Computed values

formula  symmetry  case  theory  remark  result  measured
FeCoPt2Pd2Ni2  Pmmm  1/1 superlattice  EAM (force field)  -  modulus of rigidity (Hill average) 56.24 GPa; Hill-averaged Young's modulus 154.4 GPa  -
CoPt2Ni2  R3m  -  PET-OMat-S (machine-learned potential)  -  modulus of rigidity (Hill average) 94.80 GPa; Hill-averaged Young's modulus 247.5 GPa; c11 371.6 GPa; c12 153.5 GPa; c13 125.4 GPa; c33 358.3 GPa  -
KNaTaNbO6  R3  1/1 superlattice  SevenNet-l3i5 (machine-learned potential)  -  modulus of rigidity (Hill average) 29.23 GPa; Hill-averaged Young's modulus 81.87 GPa; c11 228.9 GPa; c12 107.2 GPa; c13 86.52 GPa; c33 214.4 GPa  -
Cd2SeSO8  Amm2  1/1 superlattice  MACE-MPA-0 (machine-learned potential)  -  modulus of rigidity (Hill average) 22.52 GPa; Hill-averaged Young's modulus 58.89 GPa; frequency of the highest optical mode at Γ in the computed cell 1088 cm-1; Poisson's ratio (Hill) 0.308; polycrystalline longitudinal elastic wave velocity v_l 4.294 km/s; polycrystalline shear wave velocity 2.264 km/s  -
Al2AsP  R3m  2/2 superlattice  GFN1-xTB (tight binding)  -  modulus of rigidity (Hill average) 32.63 GPa; Hill-averaged Young's modulus 84.45 GPa; Poisson's ratio (Hill) 0.294; H_V (empirical estimate) 4.927 GPa; polycrystalline longitudinal elastic wave velocity v_l 6.020 km/s; polycrystalline shear wave velocity 3.252 km/s  -
FeCoNi  Pmm2  1/1 superlattice  EAM (force field)  -  modulus of rigidity (Hill average) 52.22 GPa; Hill-averaged Young's modulus 140.8 GPa; Poisson's ratio (Hill) 0.348; polycrystalline longitudinal elastic wave velocity v_l 5.106 km/s; polycrystalline shear wave velocity 2.467 km/s; θ_D from elastic constants 369.1 K  FeCoNi (alloy, Fm-3m): Poisson's ratio 0.34 (isotropic average from single-crystal sound velocities); FeCoNi (Fm-3m): shear modulus 60 GPa (polycrystal); FeCoNi (fcc, Fm-3m): Young's modulus 162.3 GPa (tensile test)
TaAsP  Pmmn  2/2 superlattice  PET-OMAD-S (machine-learned potential)  -  modulus of rigidity (Hill average) 88.20 GPa; Hill-averaged Young's modulus 221.5 GPa  -
Hg2Zn2SeSTe2  P3m1  1/1 superlattice  Stillinger-Weber (force field)  -  modulus of rigidity (Hill average) 21.81 GPa; Hill-averaged Young's modulus 58.13 GPa; c11 85.56 GPa; c12 44.03 GPa; c13 41.46 GPa; c33 96.88 GPa  -
Mg2CdAsP  Pmm2  1 + 1 superlattice  MACE-MPA-0 (machine-learned potential)  -  modulus of rigidity (Hill average) 25.05 GPa; Hill-averaged Young's modulus 65.68 GPa; frequency of the highest optical mode at Γ in the computed cell 263.4 cm-1  -
In2Ga2P2SbAs  P3m1  1 + 1 superlattice  DFT-PBEsol  doubtful  modulus of rigidity (Hill average) 30.40 GPa; Hill-averaged Young's modulus 78.03 GPa; c11 102.5 GPa; c12 39.43 GPa; c13 30.93 GPa; c33 134.1 GPa  -
MnFeCo6  Pmm2  1/1 superlattice  MEAM (force field)  -  modulus of rigidity (Hill average) 70.37 GPa; Hill-averaged Young's modulus 188.7 GPa  -
TiNbSiGe  Pmm2  -  PET-OMat-S (machine-learned potential)  doubtful: it relaxed to a cell whose proportions differ from the given one's by over 8%  modulus of rigidity (Hill average) 47.33 GPa; Hill-averaged Young's modulus 127.0 GPa; frequency of the highest optical mode at Γ in the computed cell 375.3 cm-1  -
Li2Zn3Te4  P-43m  -  PET-OMAD-S (machine-learned potential)  -  modulus of rigidity (Hill average) 15.85 GPa; Hill-averaged Young's modulus 41.53 GPa; c11 53.09 GPa; c12 28.19 GPa; c44 18.62 GPa; frequency of the highest optical mode at Γ in the computed cell 351.1 cm-1  -
MgVAsP  P-6m2  2/2 superlattice  PET-OMat-S (machine-learned potential)  -  modulus of rigidity (Hill average) 38.67 GPa; Hill-averaged Young's modulus 101.3 GPa; frequency of the highest optical mode at Γ in the computed cell 363.6 cm-1; Poisson's ratio (Hill) 0.309; polycrystalline longitudinal elastic wave velocity v_l 5.628 km/s; polycrystalline shear wave velocity 2.958 km/s  -
In2AlGaAs2Bi2  Pmm2  1/1 superlattice  PET-MAD-S 1.6 (machine-learned potential)  -  modulus of rigidity (Hill average) 24.41 GPa; Hill-averaged Young's modulus 62.66 GPa  -
ZnFeCo2  P4/mmm  -  SevenNet-0 (machine-learned potential)  -  modulus of rigidity (Hill average) 57.42 GPa; Hill-averaged Young's modulus 151.9 GPa; c11 292.1 GPa; c12 66.78 GPa; c13 121.5 GPa; c33 140.4 GPa  -
Cd2ZnS2Te  Imm2  -  Stillinger-Weber (force field)  -  modulus of rigidity (Hill average) 32.85 GPa; Hill-averaged Young's modulus 84.25 GPa; Poisson's ratio (Hill) 0.282; polycrystalline longitudinal elastic wave velocity v_l 4.587 km/s; polycrystalline shear wave velocity 2.526 km/s; θ_D from elastic constants 283.3 K  -
WSiGe  P4/mmm  1/1 superlattice  SevenNet-0 (machine-learned potential)  -  modulus of rigidity (Hill average) 49.06 GPa; Hill-averaged Young's modulus 134.6 GPa; Poisson's ratio (Hill) 0.371; polycrystalline longitudinal elastic wave velocity v_l 4.718 km/s; polycrystalline shear wave velocity 2.134 km/s; θ_D from elastic constants 293.0 K  -
PtAg4  R-3m  -  EAM (force field)  -  modulus of rigidity (Hill average) 38.40 GPa; Hill-averaged Young's modulus 104.3 GPa; c11 207.7 GPa; c12 108.6 GPa; c13 80.40 GPa; c33 162.6 GPa  -
Ti4Al2BiSb  Pmm2  2/2 superlattice  PET-OMat-S (machine-learned potential)  -  modulus of rigidity (Hill average) 37.47 GPa; Hill-averaged Young's modulus 98.90 GPa; Poisson's ratio (Hill) 0.320; polycrystalline longitudinal elastic wave velocity v_l 4.680 km/s; polycrystalline shear wave velocity 2.409 km/s; θ_D from elastic constants 303.6 K  -
TiSnSi2Ge4  P-42m  1/1 superlattice  PET-MAD-S 1.6 (machine-learned potential)  -  modulus of rigidity (Hill average) 21.85 GPa; Hill-averaged Young's modulus 59.07 GPa  -
Al3Ga3P2As2Sb2  Pc  2/2 superlattice  PET-OMAD-S (machine-learned potential)  -  modulus of rigidity (Hill average) 33.29 GPa; Hill-averaged Young's modulus 84.64 GPa  -
MoWGe2Si2  P4mm  1/1 superlattice  SevenNet-l3i5 (machine-learned potential)  -  modulus of rigidity (Hill average) 92.39 GPa; Hill-averaged Young's modulus 242.0 GPa  -
ScVSi2  Pmn2_1  -  PET-OMAD-S (machine-learned potential)  -  modulus of rigidity (Hill average) 83.99 GPa; Hill-averaged Young's modulus 208.5 GPa; frequency of the highest optical mode at Γ in the computed cell 437.5 cm-1  -